formula, space group, lab value, functional, remark, ω_max(Γ) [cm-1]
Ti5O9, P-1, -, r2SCAN+U, without LO-TO splitting, 784
ordered Ga0.6Al0.4As, C2, -, HSEsol, without LO-TO splitting, 365
YTiRuO6, Pna21, -, DFT (r2SCAN), without LO-TO splitting, 803
SrAcGaTiO6, P21/m, -, PBE0, without LO-TO splitting, 806
Sc4Hf3O12, P-1, -, DFT (r2SCAN), without LO-TO splitting, 763
SrHgSiS4, Pnn2, -, r2SCAN+rVV10, without LO-TO splitting, 568
HgAsP, Pna21, -, r2SCANh, without LO-TO splitting, 382
ScC2O4N2H4F, P4/n, -, hybrid DFT (HSE06), without LO-TO splitting, 3647
Zn4TiMo6N12, P312, -, r2SCANh, without LO-TO splitting, 766
hexagonal BaTiO3, P63/mmc, "BaTiO3 (P4mm): highest zone-centre phonon 519 cm⁻¹ (polycrystal, Raman)", r2SCANh, without LO-TO splitting, 793
Zr4TaN7, C2/m, -, hybrid DFT (HSE06), without LO-TO splitting, 787
CdIn3AsSe4, R3m, -, r2SCAN+rVV10, without LO-TO splitting, 233